Computed values

We ran PBE+D3 on the (001) surface of CuS2 in Pa-3 (11.4 Å film) (remark: doubtful: it includes the strain energy of another functional's geometry) and found that its surface formation energy is 0.49 J/m2.
When a nanosheet of BiScSe₂Te in R3m (layer count 2) is calculated with MACE-MPA-0+D3(BJ) (machine-learned potential), the energy of cleavage is 0.50 J/m2.
When the (100) surface of RuNiSi2 in Pmn21 (6.0 Å film) is calculated with PBEsol, the computed band gap is 0.00 eV.
We ran PBEsol on N₃NbZr₂ in Immm (remark: doubtful: it includes the strain energy of another functional's geometry) and found that its formation energy per atom is -1.75 eV atom⁻¹.
When the (100) surface of RbCuTe in P4/nmm (11.8 Å film) is calculated with PBE, the computed minimum direct band gap is 0.584 eV.
We ran BLYP on antifluorite Mg₂Pb (remark: doubtful) and found that its DOS near EF (about ±0.4 eV) is 0.112 states/eV per atom.
We ran r2SCAN+rVV10 on the Mo₃NbTaTi(010) surface in Cmm2 (4.5 Å thin film) and found that its computed band gap is 0.00 eV.
We ran PBEsol on the PtSi₄(101) surface in P4/nbm (3.6 Å thin film) (remark: doubtful: it includes the strain energy of another functional's geometry) and found that its surface formation energy is 0.98 J/m2.
We ran PBE on the HfN₂Zr(110) surface in P4/mmm (4.6 Å thin film) and found that its surface formation energy is 1.49 J/m2.
We ran PW91 on a nanosheet of HfSSe (remark: doubtful) and found that its valence band maximum below the vacuum level is 6.58 eV.
We ran PBE on the NZr(101̄0) surface in P6₃/mmc (11.1 Å thin film) and found that its DOS near EF (about ±0.2 eV) is 0.404 states/eV per atom.
In the lab, bulk GaS (P63/mmc) shows a smallest direct gap of 3.05 eV. When a nanosheet of β-GaS (layer count 2) is calculated with LDA, the computed minimum direct band gap is 2.256 eV.
We ran HSE06@PBE on neutral arsenic on the gallium site in AlAs₃Ga₂ in Imm2 (30-site supercell) and found that its computed largest spacing between adjacent energy levels near the Fermi level is 0.727 eV and its computed gap between the highest occupied and lowest unoccupied levels is 0.727 eV.
When H4SnN2F2 in C2/m is calculated with vdW-DF-C09 (remark: doubtful), the hole effective mass (harmonic mean over directions) is 0.996 m₀.
We ran PBE on the L12 Ni₃Pt(111) surface (8.3 Å thin film) and found that its magnetic moment per atom is 0.64 μB per atom.
When F substituting for O in IrO2 in P42/mnm (1 in 16) is calculated with r2SCAN+D3(BJ)-ATM, the DOS near EF (about ±0.4 eV) is 0.451 states/eV per atom.
When substitutional mercury on the indium site in GaInSb₃Sc in I4mm (on 1 of 5 sublattice sites) is calculated with LDA, the DOS near EF (about ±0.4 eV) is 0.475 states/eV per atom.
We ran PBEsol on the SSeSn₂(112̄0) surface in R3̄m (8.4 Å thin film) (remark: doubtful: it includes the strain energy of another functional's geometry) and found that its surface formation energy is 0.29 J/m2.
When the NiPdSi₂(100) surface in Pmn2₁ (6.8 Å thin film) is calculated with PBE, the electron work function is 4.69 eV.
We ran HSE06@PBE on Mo₂S₇SeW₂ in P3m1 and found that its computed largest spacing between adjacent energy levels near the Fermi level is 1.298 eV and its computed gap between the highest occupied and lowest unoccupied levels is 1.298 eV.
When the MoNTa(100) surface in P4/nmm (7.7 Å thin film) is calculated with PBEsol, the DOS near EF (about ±0.2 eV) is 0.683 states/eV per atom.
When ZnHgSSe in P3m1 is calculated with PBE, the a-axis lattice constant is 4.140 Å, the lattice constant c is 6.803 Å, the calculated density is 6.200 g/cc, the mean nearest-neighbor separation is 2.451 Å and the avg. distance from Se to its 4 NNs is 2.559 Å.
When the Al₂CS(112̄0) surface in R3m (8.6 Å thin film) is calculated with PBEsol, the valence band maximum below the vacuum level is 4.65 eV.
We ran PBE+D3(BJ) on a nanosheet of PtTe in R3̄m (number of layers: 1) and found that its electron work function is 4.56 eV.